DFT results

- CoFe₃Ni₆Pd₂ (P4mm, No. 99), biaxially strained by +0.5% in the (110) plane: PET-OMat-S (machine-learned potential) atomic volume 12 Å³/atom
- rhombohedral perovskite KNbO₃: HSE (remark: doubtful) mh* (harmonic average over directions) 1.637 m_0
- AgNa₂Se₄V (I-42m, No. 121): r²SCAN calculated band gap Eg 0.7 eV
- Cu₂LiY₂ (P4/mbm, No. 127), under 8 GPa: HISS calculated band gap Eg 0.0 eV
- Co₂NiSc₄Zn (R-3m, No. 166): mBEEF (remark: doubtful: it includes the strain energy of another functional's geometry) enthalpy of formation -0.4 eV per atom
- Ge₂Si₄V₂W (C2/m, No. 12): PET-MAD-S 1.6 (machine-learned potential) Hill shear modulus 149.7 GPa, isotropic Young's modulus in the Voigt–Reuss–Hill (VRH) scheme 349.4 GPa, VRH Poisson's ratio 0.167, longitudinal acoustic velocity (polycrystalline average) 7.058 km/s, shear sound speed (polycrystalline) 4.462 km/s, Debye temperature from elastic constants 616.4 K
- In₃Te₄ (C2/m, No. 12): PET-OMat-S (machine-learned potential) (remark: without LO-TO splitting) ω_max(Γ) 147 cm⁻¹
- Co₃NiRu (R3m, No. 160): GGA-PBEsol magnetic moment 1.0 Bohr magnetons per atom
- AlIr₄Ti₅ (P4/mmm, No. 123): PET-OMat-S (machine-learned potential) atomic volume 15 Å³/atom
- Heusler TiCo2Al (Fm-3m): RPA@PBEsol (remark: doubtful: it includes the strain energy of another functional's geometry) enthalpy of formation -0.6 eV per atom; vs measured: formation enthalpy = -220 kJ/mol (powder, 298 K, high-temperature direct synthesis calorimetry)
- Ni₃PtV₂ (P4/mmm, No. 123), in the V₂FeNi₃ lattice: r²SCAN density of states within about 0.2 eV of the Fermi energy 1.008 states/eV per atom
- As₂CdCs₄ (R-3m, No. 166): WC calculated band gap Eg 0.5 eV